Computed values

compound, space group, case, method, calculated band gap [eV], expt.
MgHgTe2, P-4m2, "+1% biaxial strain in the (001) plane, other dimensions held", DFT-HSE06, 1.30, -
ZrAl3-type Pd3In, -, -, SOGGA, 0.00, -
wurtz-stannite MgCu2SiS4, -, -, DFT-HSE06, 3.06, "band gap 3.2 eV (powder, UV/Vis/NIR diffuse reflectance)"
In3GaAsPSb2, Cm, -, HISS, 0.53, -